* double perovskite TaLa2LiO6: r²SCAN lattice constant a 5.625 Å, lattice constant b 5.774 Å, lattice constant c 9.723 Å, density 7.214 g/cm³, mean distance to the nearest neighbour 2.084 Å, β of the conventional cell 125.0 °; vs experiment: a = 5.621, b = 5.776 Å (powder X-ray diffraction, on the paper's own axes)
* Cd3MgSeTe3 (space group P3m1, no. 156): r²SCAN lattice constant a 4.547 Å, lattice constant c 14.85 Å, density 5.139 g/cm³, mean distance to the nearest neighbour 2.757 Å
* Na2GeN2 (space group I4/mmm, no. 139): HSE06 lattice constant a 3.637 Å, lattice constant c 12.49 Å, density 2.946 g/cm³, mean distance to the nearest neighbour 1.974 Å, shortest distance from Ge to its first shell of neighbours 1.683 Å, longest distance from Ge to its first shell of neighbours 1.683 Å
* SnGeS2 (space group Pm, no. 6): r2SCAN+rVV10 lattice constant a 4.638 Å, lattice constant b 3.767 Å, lattice constant c 5.678 Å, density 4.559 g/cm³, mean distance to the nearest neighbour 2.488 Å, β of the conventional cell 110.3 °
* rock-salt cadmium(II) oxide: r²SCAN lattice constant a 4.706 Å, density 8.184 g/cm³, mean distance to the nearest neighbour 2.353 Å, mean distance from Cd to its 6 nearest neighbours 2.353 Å; vs experiment: a = 4.7 Å, density = 8.15 g/cm³ (rock-salt)
* Zn4MgSe3Te2 (space group R3m, no. 160), under biaxial strain of +1% in the (0001) plane: HSE06 lattice constant a 4.229 Å, lattice constant c 51.51 Å, density 4.858 g/cm³, mean distance to the nearest neighbour 2.534 Å, shortest distance from Te to its first shell of neighbours 2.629 Å, longest distance from Te to its first shell of neighbours 2.790 Å
* TaAl2C3 (space group P-3m1, no. 164): PBEsol lattice constant a 3.066 Å, lattice constant c 7.496 Å, density 7.371 g/cm³, mean distance to the nearest neighbour 2.153 Å, shortest distance from Al to its first shell of neighbours 2.134 Å, longest distance from Al to its first shell of neighbours 2.195 Å
* SnGe6C (space group P3m1): r²SCAN lattice constant a 3.904 Å, lattice constant c 13.03 Å, density 5.470 g/cm³, mean distance to the nearest neighbour 2.325 Å, shortest distance from C to its first shell of neighbours 2.025 Å, longest distance from C to its first shell of neighbours 2.025 Å
* Ge5SSe3Te (space group R3m, no. 160), under biaxial strain of -1% in the (0001) plane: r²SCAN lattice constant a 3.907 Å, lattice constant c 54.52 Å, density 5.252 g/cm³, mean distance to the nearest neighbour 2.628 Å, shortest distance from Te to its first shell of neighbours 2.743 Å, longest distance from Te to its first shell of neighbours 3.292 Å
* Ga2AuMgBa (space group Imm2, no. 44): r²SCAN lattice constant a 4.462 Å, lattice constant b 4.623 Å, lattice constant c 11.46 Å, density 6.998 g/cm³, mean distance to the nearest neighbour 2.852 Å
* W3Ta (space group Immm, no. 71): r²SCAN lattice constant a 3.194 Å, lattice constant b 4.517 Å, lattice constant c 9.051 Å, density 18.63 g/cm³, mean distance to the nearest neighbour 2.750 Å
* Zn5Se3STe (space group Cm), +2% biaxial strain in the (001) plane: r²SCAN lattice constant a 21.37 Å, lattice constant b 4.116 Å, lattice constant c 5.560 Å, density 5.103 g/cm³, mean distance to the nearest neighbour 2.439 Å, shortest distance from S to its first shell of neighbours 2.362 Å